DFT results

Experimentally, unstrained AuTi (Pm-3m) has a volume of 17.23 Å³/atom (diffraction).
Q: What does EAM (force field) give for B19 AuTi (Pmma) (+1.5% uniaxial strain along [010])?
A: The atomic volume is 18.0 Å³ per atom.

Q: What does SevenNet-0 (machine-learned potential) give for NbHfCaNaO6 (F-43m)?
A: The atomic volume is 13.4 Å³ per atom.

Task: estimate the DFT (r2SCAN) result for V2PtCoSi4 (Pm) (remark: doubtful: it relaxed to a cell whose proportions differ from the given one's by over 8%).
Answer: atomic volume 13.5 Å³ per atom

Q: What does rVV10 give for Mg3Zr4Al (P4/mmm)?
A: The atomic volume is 21.2 Å³ per atom.

Task: estimate the DFT-PBEsol result for B2Al2NP3 (P3m1).
Answer: atomic volume 13.3 Å³ per atom

Q: What does HISS give for VZrHf2N4 (Pmmm)?
A: The atomic volume is 11.2 Å³ per atom.

Q: What does DFT-PBEsol give for Al4InGaP4As2 (Cm) (+1.5% uniaxial strain along [001])?
A: The atomic volume is 22.1 Å³ per atom.

Task: estimate the PET-OMat-S (machine-learned potential) result for RhTiP (Pnma).
Answer: atomic volume 13.9 Å³ per atom

Task: estimate the r²SCAN+rVV10 result for Mo5Ta3 (Imm2) (at 2 GPa).
Answer: atomic volume 16.1 Å³ per atom

Task: estimate the optPBE-vdW result for MoCr4 (R-3m).
Answer: atomic volume 12.5 Å³ per atom

Q: What does hybrid DFT (HSE06) give for HoLa2O4Cl (P4/mmm)?
A: The atomic volume is 18.4 Å³ per atom.

Q: What does DFT-PBEsol give for GeSnC (F222)?
A: The atomic volume is 18.3 Å³ per atom.

Q: What does PET-MAD-S 1.6 (machine-learned potential) give for Al2In3N4Sb (R3m)?
A: The atomic volume is 16.4 Å³ per atom.

Q: What does PET-OMAD-S (machine-learned potential) give for Bi3SbSe3 (P21/m)?
A: The atomic volume is 31.6 Å³ per atom.

Q: What does optPBE-vdW give for TaWNiAl5 (Pmm2)?
A: The atomic volume is 15.1 Å³ per atom.

Q: What does BEEF-vdW give for InCu6Pt (P-6m2) (at 2.5 GPa)?
A: The atomic volume is 13.7 Å³ per atom.

Q: What does DFT-PBEsol give for CuAg2PS4 (C2)?
A: The atomic volume is 19.2 Å³ per atom.

In experiments on unstrained C16H11ClO (P1), the volume is 10.22 Å³/atom (100 K, diffraction).
Task: estimate the rVV10 result for C16H11ClO (P1) (+1% biaxial strain in the (001) plane).
Answer: atomic volume 10.0 Å³ per atom

Task: estimate the SOGGA result for GaPbF5 (C2/c).
Answer: atomic volume 15.9 Å³ per atom

Task: estimate the hybrid DFT (HSE06) result for Ti4MoNbSi2C8 (Pm).
Answer: atomic volume 12.3 Å³ per atom

Q: What does PET-OMat-S (machine-learned potential) give for TiTaCo4Pt2 (Pmm2)?
A: The atomic volume is 13.2 Å³ per atom.

Task: estimate the SevenNet-0 (machine-learned potential) result for CrTiTaC3 (Imm2).
Answer: atomic volume 10.2 Å³ per atom

Task: estimate the SevenNet-0 (machine-learned potential) result for ordered HfSn0.5Ge0.5O4 (Imm2).
Answer: atomic volume 12.0 Å³ per atom

Experimentally, unstrained FeSi2 (P4/mmm) has a volume of 12.47 Å³/atom (diffraction).
Task: estimate the DFT (r2SCAN) result for γ-FeSi2 (+1.5% biaxial strain in the (111) plane).
Answer: atomic volume 12.9 Å³ per atom

Task: estimate the DFT-PBEsol result for ordered Ga0.6Al0.4P0.4Sb0.6 (I-4m2).
Answer: atomic volume 25.1 Å³ per atom

As measured, unstrained MoNi3 (Pmmn) has a volume of 11.90 Å³/atom (diffraction).
Task: estimate the DFT-PBEsol result for MoNi3 (Pmmn) (-2.4% biaxial strain in the (010) plane).
Answer: atomic volume 11.1 Å³ per atom

Task: estimate the DFT-PBEsol result for Sr3Ga3Ge2TaO14 (P321) (+3% biaxial strain in the (0001) plane).
Answer: atomic volume 14.0 Å³ per atom

Q: What does r²SCAN+SOC give for ordered La3Ga0.75Al0.25 (P4/mmm)?
A: The atomic volume is 30.3 Å³ per atom.

Measurements on C8H12 (C2/c) at ambient pressure find a volume of 8.51 Å³/atom (103 K, diffraction).
Task: estimate the HSE06+D3(BJ) result for C8H12 (C2/c) (at 2 GPa).
Answer: atomic volume 7.2 Å³ per atom

Task: estimate the DFT (r2SCAN) result for AgNiCo2Mo4 (Pmm2).
Answer: atomic volume 13.6 Å³ per atom

Q: What does DFT (r2SCAN) give for Ga4AlAs3Sb2 (Imm2) (-0.75% biaxial strain in the (100) plane)?
A: The atomic volume is 24.8 Å³ per atom.

Task: estimate the WC result for In3Pd4Hf (R-3m).
Answer: atomic volume 17.3 Å³ per atom